Calculated properties

When Sr2HgGe [Pm-3m] is calculated with PBEsol+D3 (remark: doubtful: it includes the strain energy of another functional's geometry), the energy of formation is -0.6 eV per atom.
When HfSnGe$_{2}$O$_{8}$ [C2/m, no. 12] is calculated with MACE-MPA-0 (machine-learned potential), the shear modulus (Hill average) is 103.6 GPa, the Young's modulus (Hill average) is 263.9 GPa, the Poisson's ratio (Hill average) is 0.274, the longitudinal speed of sound in a polycrystal is 6.853 km/s, the transverse speed of sound in a polycrystal is 3.826 km/s and the elastic Debye temperature is 567.6 K.
When Na$_{2}$YBiTe$_{4}$ [P2/m, no. 10] is calculated with DFT-PBEsol, the shear modulus (Hill average) is 17.90 GPa, the Young's modulus (Hill average) is 45.00 GPa, the Poisson's ratio (Hill average) is 0.257, the longitudinal speed of sound in a polycrystal is 3.115 km/s and the transverse speed of sound in a polycrystal is 1.781 km/s.
When Hf$_{2}$PtS$_{2}$Se$_{4}$ [Cm, no. 8] is calculated with MACE-MPA-0+D3(BJ) (machine-learned potential), the volume is 22 Å³ per atom.
When La3PdNi2 [P4/mmm] is calculated with r2SCAN+rVV10, the calculated band gap is 0.0 eV.
We ran DFT-PBEsol on Ba2Zn2In [C2/c] and found that its energy of formation is -0.3 eV per atom.
When rock-salt lanthanum antimonide is calculated with DFT (LDA), the volume is 33 Å³ per atom. When it is measured, the volume is 34.17 Å³/atom (diffraction).
We ran DFT-PBEsol on Ba$_{2}$Ca$_{2}$PBiS [I4mm, no. 107] and found that its volume is 33 Å³ per atom.
We ran SevenNet-0 (machine-learned potential) on Be$_{3}$CdHg$_{3}$S$_{7}$ [R3m, no. 160] (-1% uniaxial strain along [0001]) and found that its energy relative to the unstrained cell is 0.626 meV/atom and its uniaxial stress, positive in tension is -0.945 GPa.
We ran r2SCAN+rVV10 on TiBiO$_{3}$ [R$\bar{3}$c, no. 167] and found that its calculated band gap is 0.0 eV.
We ran rev-vdW-DF2 on SrClI [C2/m] and found that its volume is 36 Å³ per atom.
When Hf$_{2}$TiCrN$_{4}$ [Pmm2, no. 25] (+1.6% biaxial strain in the (100) plane, other dimensions held) is calculated with DFT-HSE06, the largest spin moment on one atom is 3.118 μB.